First-principles data

## In2AlBN4 (P3m1), 2 + 2 superlattice
vdW-DF-cx results
enthalpy of formation: -0.29 eV atom⁻¹

## Li$_{2}$Mg$_{2}$BiAs (P4mm), 1/1 superlattice
DFT-PBEsol results
enthalpy of formation: -0.51 eV atom⁻¹

## gallium selenide, sheet, bilayer, 0° twist, Se atop Ga
DFT-HSE06 results
E$_{vac}$ − E$_{CBM}$: 3.45 eV

## NaAgO (Pmmm), 1 + 1 superlattice
DFT-PBEsol results
volume per atom: 15.4 Å³ per atom
lab value: NaAgO (I-4m2): volume = 17.37 Å³/atom (diffraction)

## GaS, sheet, two layers, turned 180°, S over Ga
optB88-vdW results
ionization potential (IP): 5.97 eV

## tungsten disulfide, sheet, bilayer, parallel stacking, S over S
PET-MAD-S 1.6+D3(BJ) (machine-learned potential) results
bilayer binding energy: 0.309 J/m^2

## 3R-molybdenum diselenide
PBE+D3(BJ) results
maximum phonon frequency at Γ (simulation cell): 346.1 1/cm

## In$_{2}$Ga$_{2}$Sb$_{3}$As (Pm), 2/2 superlattice
DFT-PBE results
average distance d$_{avg}$ from Ga to the 4 nearest atoms: 2.691 Å
average distance d$_{avg}$ from In to the 4 nearest atoms: 2.790 Å